First-principles data

compound  symmetry  case  functional  remark  result  measured
MgCd5Se2Te4  P3m1  neutral missing Cd atom (site 5 of 5), 36-atom host supercell  HSE06 hybrid DFT  doubtful: the moment doesn't fit the electron count, so bands are partly filled on this k-mesh  calculated maximum bandgap in the neighbourhood of the Fermi energy 1.374 eV; calculated energy gap between occupied and unoccupied states 0.000 eV; M_tot per cell 0.990 Bohr magnetons; largest on-site spin moment 0.423 Bohr magnetons  -
Pb8Sn2S5Se5  P-1  Sb at the Sn position, 1 of 4 replaced  r2SCAN meta-GGA  -  calculated maximum bandgap in the neighbourhood of the Fermi energy 0.504 eV; calculated energy gap between occupied and unoccupied states 0.000 eV  -
GeBi4Se7  P-3m1  Te at the Se position (site 1 of 4), 1 of 21 replaced  r²SCAN+rVV10  -  calculated maximum bandgap in the neighbourhood of the Fermi energy 0.655 eV; calculated energy gap between occupied and unoccupied states 0.655 eV  -
Na2In2GeSe6  Cc  neutral Se vacancy (site 2 of 6), 44-atom cell  HSE06 hybrid DFT  -  calculated maximum bandgap in the neighbourhood of the Fermi energy 2.612 eV; calculated energy gap between occupied and unoccupied states 2.612 eV  undoped Na2In2GeSe6 (Cc): band gap = 2.47 eV (powder, UV-vis-NIR diffuse reflectance)